Calculated properties

At the revTPSS level, La5As4Bi [I4/mmm, tetragonal] (uniaxial [110] strain of -3%) (remark: doubtful) shows a refractive index at 193 nm of 1.371. According to HSE06@PBE, CuPt-ordered Ga2PAs (1.5 GPa) has a computed Eg of 1.9 eV. Experimentally, GaP0.5As0.5 (alloy, F-43m) at ambient pressure has a band gap of 2.05 eV. At the evGW0@r2SCAN level, Li2HgGeS2Se2 [Fmm2, orthorhombic] shows a computed Eg of 2.6 eV. At the WC level, LiMnAu2 [Fm-3m] (spins up-up-down-down) shows a largest atomic spin magnetic moment of 3.870 μ_B. At the DD-RSH-CAM level, BaBi2HfO6 [R3] (on the lattice of SrBi2HfO6) shows a computed Eg of 4.5 eV. At the MACE-MPA-0 (machine-learned potential) level, Al3SiCP2N [Pm, monoclinic] (remark: without LO-TO splitting) shows a highest phonon wavenumber at q = 0 (without LO–TO splitting) of 604 cm⁻¹. According to GGA-PBEsol, Pb2Hg2STe3 [P3m1] has a computed minimum direct energy gap of 0.489 eV. At the LDA level, Mg5NiIn [P4/mmm, tetragonal] ((001) in-plane biaxial strain of -1.5%) shows a D(E) averaged from about 0.2 eV below to about 0.2 eV above EF of 0.402 states/eV per atom. According to r²SCAN, CsY2TlTe4 [P-6m2] (+2.4% biaxial strain in the (0001) plane, other dimensions held) has an electron band mass of 0.60 m_e. According to GGA-PBEsol, Co2PtPd8 [C2/m] has a volume of 14 Å^3/atom. According to TM, A-lanthanum(III) oxide has a volume of 16 Å^3/atom. Measurements on La2O3 (Ia-3) find a volume of 18.62 Å³/atom (diffraction). At the PET-MAD-S 1.6 (machine-learned potential) level, InPbSb [Cm, monoclinic] shows a ΔHf of 0.0 eV per atom. According to rVV10, O (oxygen) [P41212, tetragonal] (2 GPa) has an electron band mass of 1.37 m_e. At the SCAN level, Na2H4InO4Br [P4/nmm, tetragonal] shows a computed Eg of 3.9 eV. According to PET-OMat-S (machine-learned potential), InAlNSb [P3m1] has a volume of 22 Å^3/atom. According to GGA-PBEsol, NiCo2TiO6 [R3, rhombohedral] has a ΔHf of -1.6 eV per atom.